When PtNiCu6 (P4/mmm) is calculated with DFT (PBEsol), the volume is 12 Å³ per atom.
We ran MACE-MPA-0 (machine-learned potential) on InAlO₃ (R3m, rhombohedral) (-3% biaxial strain in the (11-20) plane) and found that its volume is 11 Å³ per atom.
We ran PET-OMat-S (machine-learned potential) on PdAuGe₂ (Pmn2₁, orthorhombic) and found that its volume is 18 Å³ per atom.
When bcc indium metal is calculated with RPBE, the volume is 28 Å³ per atom. Experimentally, In (I4/mmm) has a volume of 25.49 Å³/atom (diffraction).